Computed values

Ag3SF (space group C2/m) | DFT-r2SCAN | shear modulus 9.7 GPa | Young's modulus (Y) 27.1 GPa | Poisson ratio (ν) 0.40 | density ρ 7.21 g/cm^3 | bulk modulus 37.1 GPa | Ranganathan–Ostoja-Starzewski anisotropy index 5.5
Pa2C2S (space group C2/c) | DFT-r2SCAN | shear modulus 70.8 GPa | Young's modulus (Y) 177 GPa | Poisson ratio (ν) 0.25 | density ρ 10.2 g/cm^3 | bulk modulus 116 GPa | Ranganathan–Ostoja-Starzewski anisotropy index 1.0
SrDy2Al2O7 (space group I4/mmm) | DFT-r2SCAN | shear modulus 121 GPa | Young's modulus (Y) 299 GPa | Poisson ratio (ν) 0.24 | density ρ 7.25 g/cm^3 | bulk modulus 193 GPa | Ranganathan–Ostoja-Starzewski anisotropy index 0.21 [expt.: shear modulus = 109 GPa (polycrystal, sound velocity), Poisson's ratio = 0.257 (polycrystal, sound velocity), bulk modulus = 188 GPa (polycrystal, sound velocity)]
Mn3GeN (space group I4/mcm) | DFT-r2SCAN | shear modulus 57.8 GPa | Young's modulus (Y) 146 GPa | Poisson ratio (ν) 0.27 | density ρ 6.66 g/cm^3 | bulk modulus 104 GPa | Ranganathan–Ostoja-Starzewski anisotropy index 0.35
Co5Ni3 (space group I-4m2) | DFT-r2SCAN | shear modulus 103 GPa | Young's modulus (Y) 267 GPa | Poisson ratio (ν) 0.30 | density ρ 9.18 g/cm^3 | bulk modulus 220 GPa | Ranganathan–Ostoja-Starzewski anisotropy index 1.7
CaNb2O3(PO4)2 (space group C2/c) | DFT-r2SCAN | shear modulus 52.7 GPa | Young's modulus (Y) 133 GPa | Poisson ratio (ν) 0.26 | density ρ 3.65 g/cm^3 | bulk modulus 89.1 GPa | Ranganathan–Ostoja-Starzewski anisotropy index 0.73
Sc5Mg2Hf (space group I4/mmm) | DFT-r2SCAN | shear modulus 34.2 GPa | Young's modulus (Y) 85.4 GPa | Poisson ratio (ν) 0.25 | density ρ 3.94 g/cm^3 | bulk modulus 57.0 GPa | Ranganathan–Ostoja-Starzewski anisotropy index 2.1
Sc2AlB6 (space group Pbam) | DFT-r2SCAN | shear modulus 181 GPa | Young's modulus (Y) 416 GPa | Poisson ratio (ν) 0.15 | density ρ 3.53 g/cm^3 | bulk modulus 195 GPa | Ranganathan–Ostoja-Starzewski anisotropy index 0.43
Cs2HgF4 (space group I4/mmm) | DFT-r2SCAN | shear modulus 11.1 GPa | Young's modulus (Y) 30.0 GPa | Poisson ratio (ν) 0.35 | density ρ 5.75 g/cm^3 | bulk modulus 33.6 GPa | Ranganathan–Ostoja-Starzewski anisotropy index 0.87
CaSnTeO6 (space group P-31c) | DFT-r2SCAN | shear modulus 55.4 GPa | Young's modulus (Y) 142 GPa | Poisson ratio (ν) 0.28 | density ρ 5.25 g/cm^3 | bulk modulus 94.6 GPa | Ranganathan–Ostoja-Starzewski anisotropy index 0.82
InCrCl6 (space group C2) | r²SCAN+U+rVV10 | shear modulus 11.1 GPa | Young's modulus (Y) 28.2 GPa | Poisson ratio (ν) 0.26 | density ρ 3.24 g/cm^3 | bulk modulus 17.7 GPa | Ranganathan–Ostoja-Starzewski anisotropy index 2.2
La6Y5Mg (space group Immm) | DFT-r2SCAN | shear modulus 18.1 GPa | Young's modulus (Y) 45.4 GPa | Poisson ratio (ν) 0.26 | density ρ 5.14 g/cm^3 | bulk modulus 30.8 GPa | Ranganathan–Ostoja-Starzewski anisotropy index 3.3
silver hexafluoroaluminate (space group P21/c) | DFT-r2SCAN | shear modulus 8.3 GPa | Young's modulus (Y) 24.0 GPa | Poisson ratio (ν) 0.44 | density ρ 5.83 g/cm^3 | bulk modulus 60.6 GPa | Ranganathan–Ostoja-Starzewski anisotropy index 2.2
LaTi2Al20 (space group Fd-3m) | DFT-r2SCAN | shear modulus 68.2 GPa | Young's modulus (Y) 164 GPa | Poisson ratio (ν) 0.20 | density ρ 3.27 g/cm^3 | bulk modulus 92.6 GPa | Ranganathan–Ostoja-Starzewski anisotropy index 0.07
La2YScS4 (space group P2/m) | DFT-r2SCAN | shear modulus 46.3 GPa | Young's modulus (Y) 119 GPa | Poisson ratio (ν) 0.28 | density ρ 5.02 g/cm^3 | bulk modulus 91.1 GPa | Ranganathan–Ostoja-Starzewski anisotropy index 2.2
BaAg2In5 (space group Immm) | DFT-r2SCAN | shear modulus 24.0 GPa | Young's modulus (Y) 62.0 GPa | Poisson ratio (ν) 0.29 | density ρ 7.41 g/cm^3 | bulk modulus 49.4 GPa | Ranganathan–Ostoja-Starzewski anisotropy index 0.18
Ca2Al3O5(OH)3 (space group Cmce) | DFT-r2SCAN | shear modulus 46.1 GPa | Young's modulus (Y) 119 GPa | Poisson ratio (ν) 0.29 | density ρ 2.76 g/cm^3 | bulk modulus 93.2 GPa | Ranganathan–Ostoja-Starzewski anisotropy index 0.12 [expt.: density = 2.74 g/cm³ (single crystal, X-ray density, X-ray diffraction)]
C18H10BrFNNiS10 (space group P1) | r²SCAN+rVV10 | shear modulus 5.7 GPa | Young's modulus (Y) 14.9 GPa | Poisson ratio (ν) 0.30 | density ρ 1.99 g/cm^3 | bulk modulus 11.2 GPa | Ranganathan–Ostoja-Starzewski anisotropy index 3.4
Ga3Al2P3S3 (space group Pmm2) | DFT-r2SCAN | shear modulus 35.4 GPa | Young's modulus (Y) 88.7 GPa | Poisson ratio (ν) 0.25 | density ρ 3.22 g/cm^3 | bulk modulus 59.1 GPa | Ranganathan–Ostoja-Starzewski anisotropy index 1.1
Fe5Sn (space group P-3m1) | DFT-r2SCAN | shear modulus 55.2 GPa | Young's modulus (Y) 147 GPa | Poisson ratio (ν) 0.33 | density ρ 8.38 g/cm^3 | bulk modulus 147 GPa | Ranganathan–Ostoja-Starzewski anisotropy index 4.7
BaCaMnS3 (space group Pnma) | DFT-r2SCAN | shear modulus 24.3 GPa | Young's modulus (Y) 62.8 GPa | Poisson ratio (ν) 0.29 | density ρ 3.72 g/cm^3 | bulk modulus 49.9 GPa | Ranganathan–Ostoja-Starzewski anisotropy index 0.48
Y3Sc4Rh4 (space group Immm) | DFT-r2SCAN | shear modulus 24.1 GPa | Young's modulus (Y) 66.7 GPa | Poisson ratio (ν) 0.38 | density ρ 6.05 g/cm^3 | bulk modulus 93.5 GPa | Ranganathan–Ostoja-Starzewski anisotropy index 0.97
pyrochlore Y2Mn2O7 | r²SCAN+U | shear modulus 121 GPa | Young's modulus (Y) 303 GPa | Poisson ratio (ν) 0.25 | density ρ 5.45 g/cm^3 | bulk modulus 205 GPa | Ranganathan–Ostoja-Starzewski anisotropy index 0.01
Ca3AgAu3 (space group Imm2) | DFT-r2SCAN | shear modulus 19.1 GPa | Young's modulus (Y) 51.1 GPa | Poisson ratio (ν) 0.34 | density ρ 7.89 g/cm^3 | bulk modulus 50.7 GPa | Ranganathan–Ostoja-Starzewski anisotropy index 0.83